Simulation summary

compound	space group	case	functional	remark	result	lab value
RuRh	C2/m	-	GGA-PBE	-	V/N 14 Å³/atom	-
Zr₄WC₅	R3̄m	Ti_Zr (site 1 of 2), 1 out of 16	r²SCAN	doubtful: it includes the strain energy of another functional's geometry	substitutional energy 0.3 eV	-
Hf2ZrC3	Immm	(001) surface, 4.9 Å film	MACE-MPA-0 (machine-learned potential)	-	E_surf 3.4 J m⁻²	-
RuNi	-	(101)-oriented film, t_film ≈ 8 Å, surface ∥ parent {111}_cubic, outermost Ni → Ag	GGA-PBE	-	near-Fermi-level density of states (DOS, window half-width ≈ 0.2 eV) 1.368 states/eV per atom	-
AuGaAl	R-3m	-	PET-MAD-S 1.6 (machine-learned potential)	-	lowest optical-branch frequency at the BZ center (negative for an imaginary mode) 46.46 cm^-1	-
monoclinic CoSb₂ (001) surface	-	film thickness 8.8 Å	GGA-PBE	-	avg. NN distance rNN 2.473 Å; vertical distance between the film's topmost and bottommost nuclei 6.723 Å; shortest nearest-neighbor distance 2.440 Å	-
rock-salt ZrC	-	-	r²SCAN	-	unit-cell parameter a 4.713 Å	a = 4.695 Å (NaCl (B1) type)
Cu₂WS₄	-	As_S in a sheet, 6.25% As-doped	r²SCAN	doubtful	electron affinity 5.3 eV	-
HT-clinoenstatite MgSiO₃ (001) surface	-	film thickness 9.8 Å	HSE06@PBE	-	electron affinity 2.5 eV	-
TiWO₅	Pmn2₁	-	r²SCAN	-	enthalpy of formation -2.7 eV per atom	-
Rh₂SiGe (010) surface	Pmc2₁	film thickness 6.4 Å	GGA-PBE	-	near-Fermi-level density of states (DOS, window half-width ≈ 0.2 eV) 0.400 states/eV per atom	-
tetragonal WSi₂ (100) surface	I4/mmm	film thickness 4.8 Å	GGA-PBE	-	E_surf 2.6 J m⁻²	-
InCu₃O₂ (0001) surface	R3̄m	film thickness 6.5 Å	GGA-PBE	-	E_vac − E_VBM 4.7 eV	-
Pb₂SSe	P4mm	Al_Pb (next to 2 S and 4 Se), 1 out of 16	r²SCAN	-	substitutional energy 0.4 eV	-
GaAl4Sb5	Imm2	(100) surface, 8.7 Å film	r²SCAN	-	avg. NN distance rNN 2.651 Å; vertical distance between the film's topmost and bottommost nuclei 7.115 Å; shortest nearest-neighbor distance 2.629 Å	-
Ni₂AuAg	C2/m	-	PET-OMat-S (machine-learned potential)	without LO-TO splitting	highest phonon wavenumber at q = 0 (without LO–TO splitting) 235 cm^-1	-
TiBrCl (100) surface	P4/nmm	film thickness 4.6 Å	GGA-PBE	-	E_surf 0.1 J m⁻²	-
RbCl	Cmmm	Se_Cl, 1-in-16 doping, with -1.2% equibiaxial strain parallel to (110)	PBEsol+D3(BJ)	-	total magnetization of the cell 1 μB; maximum local spin moment 0.809 μB	-
Na₂ZnGeO₄	C222₁	-	GGA-PBEsol	doubtful	directionally averaged hole effective mass (harmonic mean) 6.934 m0	-
rutile RuO₂	-	F_O, 6.25% F-doped	GGA-PBEsol	-	near-Fermi-level density of states (DOS, window half-width ≈ 0.4 eV) 0.619 states/eV per atom	-
Ca₃Ag₃P₂Bi	P3	Ge_P (next to 3 Ag and 6 Ca), 1 out of 6	GGA-PBE	-	unit-cell parameter a 7.361 Å; c lattice constant 4.339 Å; mean distance between the dopant and its 9 nearest neighbours 2.959 Å; atomic volume change ΔΩ/Ω0 1.007 %	-
SnSiO₄ (110) surface	C222₁	film thickness 15.3 Å	GGA-PBEsol	-	avg. NN distance rNN 1.692 Å; vertical distance between the film's topmost and bottommost nuclei 13.25 Å; shortest nearest-neighbor distance 1.605 Å	-
Pt₃Se₄S₂	R3	ultrathin sheet, 2-layer-thick film	DFT-LDA	-	energy of cleavage 0.4 J m⁻²	-
Cd₅Zn₂S₇	R3m	As_S (site 2 of 7), 14.3% As-doped	vdW-DF2	-	computed HOMO-LUMO gap 0.000 eV	-
W₂MoGe₂Si₄ (010) surface	Imm2	film thickness 19.6 Å	r²SCAN	-	electron work function 4.9 eV	-
tetragonal BiOCl	P4/nmm	ultrathin sheet, layer count 1	PBE+D3(BJ)	-	enthalpy of formation -1.3 eV per atom	-
pyrite-type HAlO₂	-	F_O, 1 out of 16	GGA-PBEsol	-	computed largest eigenvalue gap in the neighborhood of the Fermi level 3.964 eV; computed HOMO-LUMO gap 0.000 eV	-
Sr2TiSnO6	I4/m	-	SevenNet-l3i5+D3(BJ) (machine-learned potential)	-	enthalpy of formation -2.8 eV per atom	-
6H-ZnS (101̄0) surface	P6₃mc	film thickness 4.4 Å	DFT-LDA	doubtful: it includes the strain energy of another functional's geometry	E_surf 1.1 J m⁻²	-
rock-salt ScN	Fm-3m	-	GGA-PBEsol	-	V/N 11 Å³/atom	volume = 10.94 Å³/atom (diffraction)
SnSi₅C₆	P3m1	In_Si (site 5 of 5), 1 out of 15	GGA-PBE	-	substitutional energy 3.2 eV	-
CuPt-ordered AlGaAs₂ (112̄0) surface	R3m	film thickness 8.0 Å	GGA-PBE	-	electron affinity 4.1 eV	-